Calculations on hexagonal ZnAuNb (space group P-6m2, #187) with r²SCAN yield a magnetic moment per atom of 0.00 Bohr magnetons per atom.
With r²SCAN, we obtain for monoclinic RuErSr2O6 (space group P21/c, #14) a V/N of 13.5 Å³ per atom. Experiment gives it a volume of 13.48 Å³/atom (diffraction).